DFT results

We ran LDA on Ge9Si (R3m) (-3.6% biaxial strain in the (0001) plane, other dimensions held) and found that its elastic strain energy is 38.13 meV atom⁻¹ and its average of the two in-plane principal stresses (tension taken as positive) is -8.549 GPa. When wurtzite aluminum arsenide (P6_3mc) (under uniaxial strain of +0.75% in the [1-100] direction) is calculated with GFN1-xTB (tight binding), the cell volume per atom is 21.8 Å^3/atom. In the lab, unstrained AlAs (F-43m) shows a volume of 22.67 Å³/atom (diffraction). We ran r2SCAN+rVV10+SOC on TiS2 (Pca21) (on the lattice of HfS2) and found that its theoretical minimum direct band gap is 0.784 eV. We ran optB88-vdW on silver diphosphide (AgP2) (P2_1/c) and found that its theoretical minimum direct band gap is 0.697 eV.